Computed values

K3NaHf2O6 (space group C2/m) by r2SCAN -> calculated band-gap energy 5.13 eV
YAgTe2 (space group R-3m) by HSE06 -> calculated band-gap energy 1.73 eV
CsAgZnS2 (space group Cmme) by HSE06 -> calculated band-gap energy 3.26 eV [experiment: band gap 2.12 eV (UV-vis diffuse reflectance)]
Cs2CeHo2Se6 (space group C2/m) by HSE06 (remark: 4f levels left out) -> calculated band-gap energy 2.07 eV